DFT results

compound, space group, case, theory, remark, calculated smallest direct gap [eV], experiment
monoclinic ordered CuIn0.5Al0.5O2, "C2/m, #12", -, GGA-PBEsol, -, 1.147, -
orthorhombic Pb3SSe2, "Immm, #71", biaxially strained by +2.4% in the (001) plane, PW91, -, 0.544, -
P2SeS2, -, sheet, HSE, -, 3.359, -
tetragonal Sc2O2Se, "I4/mmm, #139", at a pressure of 5 GPa, rev-vdW-DF2, -, 2.035, -
tetragonal Li4NH (lithium nitride hydride), "I41/a, #88", biaxially strained by +1% in the (100) plane, GGA-PBEsol, -, 2.260, -
hexagonal ordered Al0.25Ga0.75BNP, "P-6m2, #187", biaxially strained by +3% in the (0001) plane, mBJ, -, 0.940, -
tetragonal barium titanate, "P4mm, #99", +1% uniaxial strain parallel to [100], r²SCAN, -, 2.656, "unstrained BaTiO3 (P4mm): smallest direct gap 3.05 eV (298 K, optical absorption)"
fluorite hafnium oxide, -, at a pressure of 3 GPa, GGA-PBE, -, 3.915, HfO2 (phase not stated) at ambient pressure: smallest direct gap 5.9 eV
h-boron nitride, -, "(0001) in-plane biaxial strain of +1%, no out-of-plane cell relaxation", WC, -, 3.388, "BN (hexagonal (h-BN), P63/mmc): smallest direct gap 6.4 eV (film, 300 K, photocurrent spectroscopy)"
Zr3HfO8, P-4m2, +1.5% biaxial strain in the (001) plane, GW (G0W0@PBE), -, 5.449, -
B-niobium pentoxide, -, +1.6% uniaxial strain parallel to [010], GGA-PBE, -, 2.699, "unstrained Nb2O5 (orthorhombic, Pbam): band gap 3.5 eV"
trigonal AlIn2N3, "P-3m1, #164", at a pressure of 4 GPa, revPBE+D3(BJ), -, 1.298, -
monoclinic B3NPAs, "Cm, #8", at a pressure of 10 GPa, r²SCAN, -, 0.512, -
B20 RuGe, "P213, #198", biaxially strained by +1.5% in the (001) plane, GGA-PBE, doubtful: the gap is so narrow that the bands may be crossed or inverted, 0.202, "unstrained RuGe (B20 cubic, P213): band gap 0.15 eV (ceramic, electrical resistivity)"
orthorhombic ordered Sc0.75In0.25N, "Cmmm, #65", biaxially strained by +2.4% in the (001) plane, GGA-PBEsol, -, 0.601, -
CuAu-I ordered In0.5Ga0.5As, -, at a pressure of 1.5 GPa, HSE, -, 0.866, "In0.5Ga0.5As (alloy, F-43m) at ambient pressure: band gap 0.75 eV"
trigonal GaSc2N3, "P-3m1, #164", biaxially strained by -0.75% in the (0001) plane, GGA-PBEsol, -, 1.906, -
La2YAlO6, P3m1, -, r²SCAN+rVV10, -, 3.475, -
zinc-blende gallium phosphide, "F-43m, #216", -, GGA-PBE, -, 1.879, "smallest direct gap 2.8 eV (zincblende, 0 K)"
tetragonal SnZrSr2O6, "P4/mmm, #123", -, PBE0@PBE, -, 5.122, -
rhombohedral Ga2InLuO6, "R3, #146", -, HSE06@PBE, -, 4.438, -
tetragonal BaZrO3 (barium zirconate), "I4/mcm, #140", -1.5% uniaxial strain parallel to [001], HSE06@PBE, -, 5.042, "unstrained BaZrO3 (cubic perovskite, Pm-3m): smallest direct gap 5.3 eV (Gamma-Gamma)"
NaAuRe2O8, I-4, -, HSE, -, 2.469, -
BaHfSi3O9, P-6c2, +0.8% biaxial strain in the (0001) plane, HSE06@PBE, -, 6.600, -
hexagonal zinc sulfide, -, -, PBEsol0, -, 4.004, "band gap 3.91 eV (2H, 2 K, gap at Gamma)"
tetragonal Cd3SeTe2, "I-4m2, #119", -3.6% uniaxial strain parallel to [100], GGA-PBE, -, 0.286, -
ordered W0.5Mo0.5Se2, -, "nanosheet, isotropic in-plane strain of +1%", WC, -, 1.464, -
zinc-blende aluminum arsenide, -, -, GW (G0W0@PBEsol), -, 2.929, smallest direct gap 3.0 eV (298 K)
ScAlSi2O7, C2, -1.5% biaxial strain in the (100) plane, GLLB-SC, -, 8.088, -
wurtzite GaAs, P63mc, -, SCAN, -, 0.680, GaAs (F-43m): band gap 1.42 eV (300 K)
tetragonal SnHfSr2O6, "I4/m, #87", biaxially strained by -3% in the (001) plane, HSE06@PBE, -, 6.457, -
hexagonal diamond silicon, "P63/mmc, #194", -, GGA-PBEsol, -, 0.958, Si (Fd-3m): smallest direct gap 3.4 eV (300 K)